{"formula": "TiSnO4", "sg": "P-421m", "xc": "HSE06", "mean atomic volume [A^3/atom]": 11.2}
{"formula": "V6NiRh", "sg": "Pm-3", "xc": "r²SCAN", "mean atomic volume [A^3/atom]": 12.9}
{"formula": "wurtzite-stannite Ag2HgSnS4", "xc": "r2SCAN+rVV10", "mean atomic volume [A^3/atom]": 24.3}
{"formula": "Ag16Zn8Si7O28(AsO4)", "sg": "P1", "xc": "r²SCAN", "mean atomic volume [A^3/atom]": 13.2}
{"formula": "ScTiO", "sg": "P4/nmm", "case": "ISPIN = 1", "xc": "r²SCAN", "mean atomic volume [A^3/atom]": 13.2}
{"formula": "X2 phase Y2SiO5", "xc": "HSE06", "mean atomic volume [A^3/atom]": 13.4, "lab value": "volume 13.32 Å³/atom (diffraction)"}
{"formula": "NaInBr4", "sg": "P212121", "xc": "r²SCAN", "mean atomic volume [A^3/atom]": 33.3, "lab value": "volume 32.80 Å³/atom (diffraction)"}
{"formula": "Ag2GaAlSe4", "sg": "I-4", "xc": "r2SCAN+rVV10", "mean atomic volume [A^3/atom]": 24.4}
{"formula": "Ga7Si8AsO28", "sg": "P1", "xc": "r²SCAN", "mean atomic volume [A^3/atom]": 11.1}
{"formula": "Cu3As", "sg": "Pm-3m", "xc": "r²SCAN", "mean atomic volume [A^3/atom]": 12.8, "lab value": "Cu3As (P-3c1): volume 13.48 Å³/atom (diffraction)"}
{"formula": "Hg3Cd8OsTe12", "sg": "P1", "xc": "r2SCAN+rVV10", "mean atomic volume [A^3/atom]": 33.9}
{"formula": "HfOS", "sg": "P213", "xc": "HSE06", "mean atomic volume [A^3/atom]": 15.2}
{"formula": "NiSnP", "sg": "P21/c", "xc": "r²SCAN", "mean atomic volume [A^3/atom]": 16.8}
{"formula": "Mn4Co3", "sg": "R-3", "xc": "r²SCAN", "mean atomic volume [A^3/atom]": 11.9}
{"formula": "Pt3Cu7", "sg": "C2/m", "xc": "r²SCAN", "mean atomic volume [A^3/atom]": 12.7}
{"formula": "La3AgN", "sg": "Pnma", "xc": "r²SCAN", "mean atomic volume [A^3/atom]": 26.1}
{"formula": "Ba3Cr4(AsP3O12)(PO4)5", "sg": "P1", "xc": "r2SCAN+U", "mean atomic volume [A^3/atom]": 13.2}
{"formula": "CdZn7In8Al8O32", "sg": "Fmm2", "xc": "r2SCANh", "mean atomic volume [A^3/atom]": 11.5}
{"formula": "LuSc2", "sg": "Cmcm", "xc": "r2SCAN+rVV10", "mean atomic volume [A^3/atom]": 26.1}
{"formula": "ZnZrNb2O8", "sg": "P2", "xc": "r²SCAN", "mean atomic volume [A^3/atom]": 11.7}
{"formula": "Sr2Cu2MgO2S2", "sg": "I4/mmm", "xc": "HSE06", "mean atomic volume [A^3/atom]": 15.8}
{"formula": "HfSe5", "sg": "Cmcm", "xc": "HSE06", "mean atomic volume [A^3/atom]": 28.8}
{"formula": "YFe2B6", "sg": "Immm", "case": "no spin", "xc": "r²SCAN", "mean atomic volume [A^3/atom]": 8.7}
{"formula": "Ca8Ta11SbO38", "sg": "P2", "xc": "r2SCANh", "mean atomic volume [A^3/atom]": 13.6}